Experiment gives IrSi (Pnma) a volume of 13.99 Å³/atom (diffraction). PET-OMat-S (machine-learned potential) predicts that MnP-type IrSi has an atomic volume of 15 Å^3/atom.

DFT-PBEsol gives Ga2InAs2Sb (P3m1, #156) ((0001) in-plane biaxial strain of +3%) an atomic volume of 28 Å^3/atom.

In experiments on GeSe (Pnma), the volume is 22.57 Å³/atom (diffraction). vdW-DF-cx predicts that GeSe (Ibam, #72) has an atomic volume of 24 Å^3/atom.

r2SCAN+D4 predicts that TeCl2 (P42/mnm, #136) has an atomic volume of 39 Å^3/atom.

DFT-PBE gives YBr3 (Pm-3m, #221) an atomic volume of 44 Å^3/atom.

PET-OMAD-S (machine-learned potential) predicts that NbMoN2 (P-6m2, #187) has an atomic volume of 10 Å^3/atom.

rev-vdW-DF2 predicts that Pt3TiSe8 (C2/m, #12) ((100) in-plane biaxial strain of +2.4%) has an atomic volume of 22 Å^3/atom.

DFT-PBEsol predicts that ordered Hf0.25Ti0.75Si0.5Ge0.5 (Pm, #6) has an atomic volume of 16 Å^3/atom.

AM05 predicts that Ni2CoFe (P-3m1, #164) has an atomic volume of 10 Å^3/atom.

Experiment gives RuHf (Pm-3m) a volume of 16.77 Å³/atom (diffraction). DFT-r2SCAN predicts that B2 RuHf (Pm-3m, #221) has an atomic volume of 17 Å^3/atom.

DFT-PBEsol gives HgPbS2 (P3m1, #156) an atomic volume of 30 Å^3/atom.

revPBE predicts that TaTi (Cmmm, #65) has an atomic volume of 18 Å^3/atom.

DFT-PBEsol gives ReMo2 (Fmmm, #69) an atomic volume of 15 Å^3/atom.

In the lab, unstrained CuLa2O4 (Cmce) shows a volume of 13.58 Å³/atom (diffraction). SevenNet-0 (machine-learned potential) gives T-CuLa2O4 (I4/mmm, #139) ((001) in-plane biaxial strain of +1%) an atomic volume of 14 Å^3/atom.

PET-MAD-S 1.6 (machine-learned potential) gives PtTiSi (F-43m, #216) an atomic volume of 17 Å^3/atom.

PET-MAD-S 1.6+D3(BJ) (machine-learned potential) predicts that Ca2H2ClBr (P4mm) has an atomic volume of 18 Å^3/atom.